First-principles data

CSiO4 (space group F222)
functional: SevenNet-0+D3(BJ) (machine-learned potential)
lowest optical phonon frequency at Γ (imaginary shown as negative): -141.4 1/cm

BiAlO₃ (space group R3m), uniaxial strain ∥ [11-20]: -0.75%
functional: PW91
V/N: 11 Å³/atom

Nb6CN2 (space group P-31m), P-31m order with 67% unlike pairs
functional: DFT-PBEsol
near-Fermi-level density of states (DOS, window half-width ≈ 0.4 eV): 0.373 states/eV per atom
configurational energy (P312 ordering taken as zero): 15.04 meV per atom

Ga3InSb4 (space group P-43m)
functional: DFT-PBEsol
formation energy per atom: -0.1 eV per atom

SnSSe (space group P6₃mc), -1.5% (0001) biaxial strain
functional: PBE+D3(BJ)
lowest optical phonon frequency at Γ (imaginary shown as negative): 24.16 1/cm

AlN (space group Fm-3m)
functional: DFT-HSE06
calculated minimum direct band gap: 7.335 eV
experimental value: AlN (F-43m): smallest direct gap 5.93 eV (film, spectroscopic ellipsometry)

InGaAlAs₃ (space group P3m1)
functional: SevenNet-l3i5 (machine-learned potential)
formation energy per atom: -0.3 eV per atom

La3FeAl2O9 (space group P4/mmm), -1% biaxial strain in the (110) plane
functional: DFT-PBEsol
V/N: 11 Å³/atom

Ba₂HfTiO₆ (space group Fm-3m)
functional: MACE-MPA-0 (machine-learned potential)
formation energy per atom: -3.4 eV per atom

GeHf₂O₆ (space group C222)
functional: DFT-PBEsol
calculated minimum direct band gap: 4.449 eV

Zn₂SiO₄ (space group Pbam)
functional: PBE+D4
remark: doubtful: it includes the strain energy of another functional's geometry
formation energy per atom: -2.0 eV per atom
experimental value: Zn2SiO4 (willemite, R-3): formation enthalpy -1644 kJ/mol (298 K)

SnS₂, two-dimensional structure
functional: DFT (LDA)
CBM depth below vacuum: 5.4 eV

NbIr (space group Pmma)
functional: DFT-PBEsol
near-Fermi-level density of states (DOS, window half-width ≈ 0.2 eV): 0.982 states/eV per atom
intraband plasma frequency ωp (isotropic average): 6.448 eV
(ρλ)_avg over directions: 6.815 10⁻¹⁶ Ω m²

Ni₂CuInSb (space group P3m1)
functional: DFT-PBE
near-Fermi-level density of states (DOS, window half-width ≈ 0.2 eV): 0.358 states/eV per atom

TiVS₂Te₂ (space group P3m1)
functional: PBE+D3(BJ)
near-Fermi-level density of states (DOS, window half-width ≈ 0.2 eV): 0.566 states/eV per atom
spin polarization ratio near the Fermi energy: -33.48 %
highest spin magnetic moment among all atomic sites: 0.516 Bohr magnetons

Li₄Fe₃Ge (space group R32)
functional: DFT-PBE
magnetization M: 0.8 μB per atom

Zr₂TiGeO₈ (space group Cm)
functional: PET-OMAD-S (machine-learned potential)
V/N: 13 Å³/atom

ErGa₂ (space group P6/mmm), +0.5% (10-10) biaxial strain
functional: SCAN
calculated energy band gap: 0.0 eV

NbCo₂Pt (space group P4/mmm)
functional: DFT-PBEsol
remark: without LO-TO splitting
highest-frequency Γ mode without LO–TO splitting: 246 1/cm

Li₃BiSe₃ (space group R3c)
functional: DFT-PBEsol
hole effective mass (harmonic mean over directions): 0.711 mₑ
polycrystalline shear modulus in the Voigt-Reuss-Hill approximation: 13.91 GPa
Hill Young's modulus EH: 34.71 GPa
elastic modulus C11: 46.21 GPa
elastic modulus C12: 19.17 GPa

Ti₂MnFe (space group P4/mmm)
functional: RPBE
calculated energy band gap: 0.0 eV

Si3Ge3N8 (space group Pm), -0.5% biaxial strain in the (001) plane
functional: HSE06@PBE
calculated energy band gap: 4.6 eV

In₄AlGaAs₂Sb₄ (space group Cm), -1% (010) biaxial strain
functional: DFT-PBEsol
maximum distance from Al to its first-shell neighbors: 2.657 Å
strain component in the direction normal to (010): 0.703 %

ZrNCl, two-dimensional structure, biaxial strain ε∥ = +1.2%
functional: WC
remark: without LO-TO splitting
highest-frequency Γ mode without LO–TO splitting: 627 1/cm